First-principles data

## rock salt CdSe
PBE results
lattice parameter along the a axis: 5.743 Å
D_calc: 6.712 g/cm³
mean distance to the closest neighbouring atom: 2.871 Å
min. Se–1NN distance: 2.871 Å
largest Se–ligand distance in the first coordination shell: 2.871 Å
experiment: CdSe (P63mc): density = 5.66 g/cm³

## orthorhombic GdAuAl [Pnma]
PBE+U results
lattice parameter along the a axis: 7.318 Å
b-axis length: 4.516 Å
c-axis lattice parameter: 7.816 Å

## Mg4SeTe3 [P3m1], -1% biaxial strain in the (0001) plane
LDA results
lattice parameter along the a axis: 4.388 Å
c-axis lattice parameter: 14.53 Å
D_calc: 3.831 g/cm³
mean distance to the closest neighbouring atom: 2.668 Å
min. Se–1NN distance: 2.542 Å
largest Se–ligand distance in the first coordination shell: 2.619 Å

## monoclinic Li4Fe2O5 [C2/c]
PBE+U results
lattice parameter along the a axis: 11.17 Å
b-axis length: 10.19 Å
c-axis lattice parameter: 5.803 Å
β (conventional cell): 111.5 deg

## rhombohedral Mg2ZrTiS6 [R3]
PBE results
lattice parameter along the a axis: 6.356 Å
c-axis lattice parameter: 17.47 Å
D_calc: 3.098 g/cm³
mean distance to the closest neighbouring atom: 2.477 Å

## tetragonal BaSrZr2O6 [P4/mmm], under an applied pressure of 8 GPa
PBE results
lattice parameter along the a axis: 4.139 Å
c-axis lattice parameter: 8.276 Å
D_calc: 5.896 g/cm³
mean distance to the closest neighbouring atom: 2.231 Å
min. Zr–1NN distance: 2.042 Å
largest Zr–ligand distance in the first coordination shell: 2.096 Å

## trigonal CdHgPCl [P3m1]
PBE results
lattice parameter along the a axis: 4.390 Å
c-axis lattice parameter: 7.096 Å
D_calc: 5.319 g/cm³
mean distance to the closest neighbouring atom: 2.569 Å

## NiAs-type NiTe [P63/mmc], +1% biaxial strain in the (0001) plane
PBEsol results
lattice parameter along the a axis: 4.013 Å
c-axis lattice parameter: 5.127 Å
D_calc: 8.653 g/cm³
mean distance to the closest neighbouring atom: 2.606 Å
min. Ni–1NN distance: 2.564 Å
largest Ni–ligand distance in the first coordination shell: 2.648 Å
experiment: unstrained NiTe (NiAs type, P63/mmc): a = 3.957, c = 5.354 Å; unstrained NiTe (imgreite, P63/mmc): density = 8.47 g/cm³ (calculated from X-ray cell)

## orthorhombic PbZrO3 [Pnma]
PBEsol results
lattice parameter along the a axis: 5.830 Å
b-axis length: 8.224 Å
c-axis lattice parameter: 5.811 Å
D_calc: 8.257 g/cm³
mean distance to the closest neighbouring atom: 2.186 Å
experiment: PbZrO3 (Pbam): density = 8.3 g/cm³

## VN [P63/mmc], +0.5% biaxial strain in the (0001) plane
PBE results
lattice parameter along the a axis: 2.765 Å
c-axis lattice parameter: 10.57 Å
D_calc: 6.165 g/cm³
mean distance to the closest neighbouring atom: 2.068 Å
min. V–1NN distance: 2.065 Å
largest V–ligand distance in the first coordination shell: 2.080 Å
experiment: unstrained VN (Fm-3m): density = 6.1 g/cm³ (given as specific gravity)

## Ge4SSeTe2 [C2/m], at 1 GPa
LDA results
lattice parameter along the a axis: 13.10 Å
b-axis length: 3.979 Å
c-axis lattice parameter: 6.892 Å
D_calc: 6.170 g/cm³
mean distance to the closest neighbouring atom: 2.748 Å
min. Se–1NN distance: 2.758 Å

## monoclinic PdNi3Sn4 [Pm], +3% isotropic strain within the (100) plane
PBEsol results
lattice parameter along the a axis: 5.674 Å
b-axis length: 3.924 Å
c-axis lattice parameter: 6.178 Å
D_calc: 9.143 g/cm³
mean distance to the closest neighbouring atom: 2.554 Å
min. Sn–1NN distance: 2.496 Å

## alpha-GeSe [Pnma], -2% biaxial strain in the (100) plane
rev-vdW-DF2 results
lattice parameter along the a axis: 11.14 Å
b-axis length: 3.820 Å
c-axis lattice parameter: 4.284 Å
D_calc: 5.523 g/cm³
mean distance to the closest neighbouring atom: 2.590 Å
min. Ge–1NN distance: 2.590 Å
experiment: GeSe (orthorhombic layered alpha phase, Pnma): a = 10.84 Å (powder, Pnma setting, X-ray diffraction reference card, on the paper's own axes); unstrained GeSe (orthorhombic, Pnma): density = 5.6 g/cm³ (298 K)

## MgZn2-type HfAl2, +2% isotropic strain within the (0001) plane
r2SCAN results
lattice parameter along the a axis: 5.326 Å
c-axis lattice parameter: 8.563 Å
D_calc: 7.339 g/cm³
mean distance to the closest neighbouring atom: 2.764 Å
min. Hf–1NN distance: 3.082 Å
largest Hf–ligand distance in the first coordination shell: 3.269 Å
experiment: unstrained HfAl2 (P63/mmc): a = 5.241, c = 8.674 Å (powder X-ray diffraction), density = 7.532 g/cm³ (X-ray)

## rhombohedral MgInAlO4 [R3m]
PBEsol results
lattice parameter along the a axis: 3.284 Å
c-axis lattice parameter: 25.16 Å
D_calc: 4.876 g/cm³
mean distance to the closest neighbouring atom: 1.944 Å
min. O–1NN distance: 1.858 Å
largest O–ligand distance in the first coordination shell: 2.178 Å

## orthorhombic Hf2SnGeO8 [Immm], under uniaxial strain of +2.4% in the [100] direction
PBEsol results
lattice parameter along the a axis: 6.392 Å
b-axis length: 6.585 Å
c-axis lattice parameter: 6.666 Å
D_calc: 8.005 g/cm³
mean distance to the closest neighbouring atom: 1.978 Å
min. Hf–1NN distance: 2.055 Å

## Gd3RuRh [P63/m]
PBE+U results
lattice parameter along the a axis: 7.692 Å
c-axis lattice parameter: 4.828 Å

## orthorhombic BaMgTe2O7 [Ama2]
r2SCAN results
lattice parameter along the a axis: 5.572 Å
b-axis length: 15.26 Å
c-axis lattice parameter: 7.308 Å
D_calc: 5.653 g/cm³
mean distance to the closest neighbouring atom: 1.989 Å
min. O–1NN distance: 1.852 Å
experiment: a = 5.558, b = 15.215, c = 7.307 Å (296 K, diffraction, on the paper's own axes)

## Mg6ZnO7 [C2/m], +1% biaxial strain in the (100) plane
PBEsol results
lattice parameter along the a axis: 9.850 Å
b-axis length: 3.015 Å
c-axis lattice parameter: 9.037 Å
D_calc: 4.021 g/cm³
mean distance to the closest neighbouring atom: 2.113 Å
min. Zn–1NN distance: 2.142 Å

## monoclinic Pt6Si5 [P2_1/m]
r2SCAN results
lattice parameter along the a axis: 6.182 Å
b-axis length: 3.529 Å
c-axis lattice parameter: 15.48 Å
D_calc: 12.92 g/cm³
mean distance to the closest neighbouring atom: 2.399 Å
β (conventional cell): 93.44 deg
experiment: density = 13.373 g/cm³ (X-ray)

## orthorhombic ZrNbCrN3 [Imm2], -1.5% isotropic strain within the (001) plane
PBEsol results
lattice parameter along the a axis: 3.028 Å
b-axis length: 4.331 Å
c-axis lattice parameter: 9.302 Å
D_calc: 7.573 g/cm³
mean distance to the closest neighbouring atom: 2.110 Å
min. Nb–1NN distance: 2.125 Å

## monoclinic SnSi4Ge11 [Pm], +1% isotropic strain within the (010) plane
r2SCAN results
lattice parameter along the a axis: 6.987 Å
b-axis length: 3.986 Å
c-axis lattice parameter: 13.27 Å
D_calc: 4.628 g/cm³
mean distance to the closest neighbouring atom: 2.432 Å
min. Si–1NN distance: 2.338 Å

## trigonal GaVO4 [P3_121]
PBE+U results
lattice parameter along the a axis: 5.453 Å
c-axis lattice parameter: 12.01 Å

## ilmenite-type KSbO3
PBE results
lattice parameter along the a axis: 5.480 Å
c-axis lattice parameter: 18.59 Å
D_calc: 4.304 g/cm³
mean distance to the closest neighbouring atom: 2.146 Å
experiment: a = 5.361, c = 18.211 Å (diffraction)

## tetragonal AgO4I [I-42m], -0.5% isotropic strain within the (001) plane
PBE+D3(BJ) results
lattice parameter along the a axis: 5.194 Å
c-axis lattice parameter: 7.169 Å
D_calc: 5.131 g/cm³
mean distance to the closest neighbouring atom: 1.913 Å
min. O–1NN distance: 1.811 Å
largest O–ligand distance in the first coordination shell: 1.811 Å
experiment: unstrained AgO4I (I41/a): density = 5.57 g/cm³

## rhombohedral NaGaOTe [R3m], under an applied pressure of 2 GPa
LDA results
lattice parameter along the a axis: 3.313 Å
c-axis lattice parameter: 21.03 Å
D_calc: 5.889 g/cm³
mean distance to the closest neighbouring atom: 2.384 Å
average Na-site bond length (12 nearest neighbors): 2.968 Å

## tetragonal CaZnO2 [P-4m2], -1.5% isotropic strain within the (001) plane
PBEsol results
lattice parameter along the a axis: 3.762 Å
c-axis lattice parameter: 3.711 Å
D_calc: 4.346 g/cm³
mean distance to the closest neighbouring atom: 2.053 Å
min. O–1NN distance: 1.997 Å
largest O–ligand distance in the first coordination shell: 2.224 Å

## AgInAu2Sn [P3m1]
PBE results
lattice parameter along the a axis: 4.616 Å
c-axis lattice parameter: 6.120 Å
D_calc: 10.81 g/cm³
mean distance to the closest neighbouring atom: 2.813 Å
min. Au–1NN distance: 2.780 Å
largest Au–ligand distance in the first coordination shell: 3.481 Å

## rhombohedral MgGeN2 [R3m], +1.5% isotropic strain within the (0001) plane
PBEsol results
lattice parameter along the a axis: 3.248 Å
c-axis lattice parameter: 16.10 Å
D_calc: 4.232 g/cm³
mean distance to the closest neighbouring atom: 1.888 Å
min. Mg–1NN distance: 2.008 Å
largest Mg–ligand distance in the first coordination shell: 2.143 Å
experiment: unstrained MgGeN2 (Pna21): density = 4.41 g/cm³ (X-ray density, X-ray powder diffraction)

## tetragonal Hf2NbTiO8 [P-42m], under uniaxial strain of +1.6% in the [001] direction
PBE results
lattice parameter along the a axis: 5.068 Å
c-axis lattice parameter: 5.092 Å
D_calc: 7.945 g/cm³
mean distance to the closest neighbouring atom: 1.981 Å
min. Nb–1NN distance: 2.027 Å
largest Nb–ligand distance in the first coordination shell: 2.027 Å

## Cr4S3Se3 [R3], +0.8% uniaxial strain along [0001]
r2SCAN results
lattice parameter along the a axis: 6.101 Å
c-axis lattice parameter: 17.38 Å
D_calc: 4.812 g/cm³
mean distance to the closest neighbouring atom: 2.439 Å
min. Se–1NN distance: 2.494 Å
largest Se–ligand distance in the first coordination shell: 2.541 Å

## monoclinic Sr2BiTaO6 [P2_1/c]
PBEsol results
lattice parameter along the a axis: 8.770 Å
b-axis length: 5.680 Å
c-axis lattice parameter: 5.912 Å
D_calc: 7.455 g/cm³
mean distance to the closest neighbouring atom: 2.137 Å
β (conventional cell): 90.43 deg